Ag (Im-3m) by WC → average DOS within approximately ±0.2 eV of the Fermi level 0.271 states/eV per atom, Fermi velocity averaged over the Fermi surface 13.94 10⁵ m/s
HfGe2SiO8 (P3, No. 143), (0001) in-plane biaxial strain of +1.2% by CHGNet 0.3.0 (machine-learned potential) → E(ε) − E(0) 0.683 meV per atom, ⟨σ_∥⟩ (tension positive) 0.443 GPa
LaPt5 (P6/mmm), +1.6% uniaxial strain along [1-100] by DFT (PBEsol) → volume 18.4 Å3/atom [expt.: unstrained LaPt5 (P6/mmm): volume 18.42 Å³/atom (diffraction)]
BiOBr (Pnma), +0.75% biaxial strain in the (001) plane by DFT (PBEsol) → static dielectric constant ε_0 25.8
scotlandite (PbSO3), uniaxially strained by +1% along [001] by DFT (PBEsol) → volume 14.5 Å3/atom [expt.: unstrained PbSO3 (P21/m): volume 14.77 Å³/atom (diffraction)]
SrPb3 (Pm-3m), +2% biaxial strain in the (111) plane by DFT (r2SCAN) → average DOS within approximately ±0.2 eV of the Fermi level 0.347 states/eV per atom, E(ε) − E(0) 5.618 meV per atom, ⟨σ_∥⟩ (tension positive) 1.388 GPa
CoLi8O6 (P63cm, No. 185) by DFT (PBE) → maximum spin magnetic moment on a single atom 2.985 μB
Cr2OSeCl2 (Pmm2, No. 25) by rev-vdW-DF2 → magnetic moment 1.00 μ_B/atom
SnPbK2F6 (P4/mmm, No. 123) by SevenNet-0 (machine-learned potential) → wavenumber of the lowest-lying optical phonon at the Brillouin zone centre (negative if imaginary) -150.2 cm^-1
ordered CdSnS1.5Se0.5 (Cm, No. 8), under an applied pressure of 4 GPa by MACE-MPA-0 (machine-learned potential) → volume 22.4 Å3/atom
BiTeCl (P63mc, No. 186), (0001) in-plane biaxial strain of +2% by r2SCAN+rVV10 → volume 33.6 Å3/atom
TaS (P-6m2, No. 187) by MS2 → volume 15.2 Å3/atom
SiGe (Pm), +2% biaxial strain in the (001) plane, other dimensions held by DFT (PBE) (remark: doubtful) → E(ε) − E(0) 10.19 meV per atom
Ti2NbHf2C5 (Imm2, No. 44) by DFT (r2SCAN) → longest C bond length in the first coordination shell 2.307 Å
MoTaSe4, freestanding sheet, +1.5% in-plane uniaxial strain perpendicular to the shortest lattice vector by DFT (PBE) → lateral strain ε_lat (in-plane) -0.347 %
Nb2Ta2C3Si (R3m, No. 160), uniaxially strained by +0.75% along [0001] by DFT-LDA → volume 12.3 Å3/atom
PbRb2O2 (P212121, No. 19) by HSE06@PBE → calculated bandgap 3.47 eV
PdNi2Co (I-4m2, No. 119) by DFT (PBEsol) → magnetic moment 0.84 μ_B/atom
CdNiO4 (Imma, No. 74), under an applied pressure of 3 GPa by DFT-LDA → average DOS within approximately ±0.4 eV of the Fermi level 0.244 states/eV per atom
Al2GaP3 (Cmc21, No. 36), Cmc21-ordered, unlike-pair fraction 56% by HSE06@PBE → calculated minimum direct energy gap 2.483 eV
Ni3Pd3Rb4S8 (C2, No. 5), (001) in-plane biaxial strain of -1% by DFT (r2SCAN) (remark: doubtful) → directionally averaged hole effective mass (harmonic mean) 2.571 m₀
ordered GaP0.5As0.5 (Pmn21, No. 31) by GFN1-xTB (tight binding) → volume 23.2 Å3/atom
K2Sb2Al2O7 (P-3m1, No. 164), shear strain of +1.2% between the [1-100] and [0001] directions by DFT (PBEsol) → average ε_∞ 3.207, n_avg (long-wavelength limit, mean over directions) 1.791
YGaInN3 (P3m1), on the lattice of YScInN3 by DFT (PBE) → calculated bandgap 0.92 eV